Calculated properties

We ran GGA-PBE on Sr3NiFe2O6 [P4/mmm] and found that its volume per atom is 13.6 A^3/atom.

When TaSi2 [I4/mmm, no. 139] is calculated with GGA-PBE, the volume per atom is 14.7 A^3/atom. As measured, TaSi2 (P6422) has a volume of 14.47 Å³/atom (diffraction).

When NbWGe2Si2 [Cm, no. 8] ((001) in-plane biaxial strain of +1%) is calculated with GGA-PBEsol, the first-shell Nb bond distance (max.) is 2.799 Å and the lattice strain Δd/d_0 of the (001) planes is -0.640 %.

We ran GGA-PBEsol on a sheet of HfZrSn2S8 (on the lattice of HfZrSn2Se8) and found that its mean nearest-neighbour distance is 2.560 Å, its z_max − z_min of the atomic positions is 2.806 Å and its mean distance between the sulfur site and the 3 closest atoms is 2.591 Å.

When HfVN2 [P-6m2] is calculated with GGA-PBE, the density of states within about 0.2 eV of the Fermi energy is 0.451 states/eV per atom and the mean Fermi speed is 3.221 10⁵ m/s.

We ran GGA-PBEsol on L12 Co3Pt (P = 10 GPa) and found that its lowest zone-center optical phonon frequency (negative if imaginary) is 135.2 1/cm.

When TiCuAl4 [Amm2] (+0.5% biaxial strain in the (001) plane) is calculated with DFT-LDA, the density of states within about 0.2 eV of the Fermi energy is 0.337 states/eV per atom.

When NiAgCu2 [P4mm, no. 99] is calculated with GGA-PBEsol (remark: doubtful), the density of states within about 0.2 eV of the Fermi energy is 0.546 states/eV per atom.

When NiFe [P4/nmm, no. 129] ((110) plane strained biaxially by +2%, remaining dimensions unchanged) is calculated with PET-OMat-S (machine-learned potential), the energy relative to the unstrained structure is 9.756 meV atom⁻¹ and the mean biaxial stress (tension positive) is 6.717 GPa.

When rocksalt SnTe [Fm-3m, no. 225] ((001) in-plane biaxial strain of +3%) is calculated with GGA-PBE, the energy relative to the unstrained structure is 20.12 meV atom⁻¹ and the mean biaxial stress (tension positive) is 2.989 GPa.

When an isolated sheet of Sn5S9Se (biaxial in-plane strain ε = +2%) is calculated with GGA-PBEsol (remark: doubtful), the electron affinity χ is 5.35 eV.

We ran GGA-PBEsol on YInO3 [R32] (remark: without LO-TO splitting) and found that its maximum zone-center phonon frequency (no LO-TO splitting) is 578 1/cm. As measured, YInO3 (P63cm) has a highest zone-centre phonon of 611 cm⁻¹ (powder, 295 K, Raman).

When Zr4CN2 [I4/mmm] (+2% uniaxial strain along [110]) is calculated with PET-OMat-S (machine-learned potential), the energy relative to the unstrained structure is 4.271 meV atom⁻¹ and the longitudinal stress in uniaxial tension (+) or compression (−) is 4.648 GPa.

When SnCdSeTe [P4/mmm, no. 123] is calculated with GGA-PBEsol, the density of states within about 0.2 eV of the Fermi energy is 0.230 states/eV per atom and the mean Fermi speed is 6.687 10⁵ m/s.

When AuAg3In4 [P3m1, no. 156] is calculated with PET-OMat-S (machine-learned potential), the volume per atom is 21.7 A^3/atom.

When Pb2SeTe [P-4m2, no. 115] is calculated with PET-OMat-S (machine-learned potential) (remark: without LO-TO splitting), the maximum zone-center phonon frequency (no LO-TO splitting) is 117 1/cm.

When Ge2Sb2Te5 [P1, no. 1] is calculated with PET-MAD-S 1.6 (machine-learned potential), the volume per atom is 32.0 A^3/atom.

We ran optB88-vdW on WMo2N3 [P-3m1, no. 164] ((0001) plane strained biaxially by +3%, remaining dimensions unchanged) and found that its density of states within about 0.4 eV of the Fermi energy is 0.490 states/eV per atom.

We ran PET-OMat-S (machine-learned potential) on Ta4WN5 [P-6m2, no. 187] and found that its c44 is 169.7 GPa, its VRH Poisson's ratio is 0.252, its v_L (polycrystal) is 6.408 km s⁻¹, its v_t (polycrystal) is 3.690 km s⁻¹ and its Debye temperature from elastic constants is 551.0 K.

When FeCoNi2Si8 [Cm, no. 8] is calculated with AM05, the density of states within about 0.4 eV of the Fermi energy is 0.303 states/eV per atom.

We ran DFT-LDA on NiAs-type NiBi (uniaxially strained by +2% along [0001]) and found that its density of states within about 0.2 eV of the Fermi energy is 0.640 states/eV per atom, its mean Fermi speed is 6.145 10⁵ m/s, its energy relative to the unstrained structure is 2.434 meV atom⁻¹ and its longitudinal stress in uniaxial tension (+) or compression (−) is 1.893 GPa.

We ran DFT-LDA on a sheet of BiSbSe3 (+2.4% biaxial strain in its plane) (remark: doubtful) and found that its VBM depth below vacuum is 6.05 eV.

We ran GGA-PBE on PdNi [P-6m2] (spins alternating (10-10) planes) (remark: doubtful) and found that its density of states within about 0.4 eV of the Fermi energy is 1.958 states/eV per atom.

When Sr3Ti2HfO9 [P4/mmm, no. 123] is calculated with GGA-PBE, the conduction-band effective mass is 0.65 mₑ.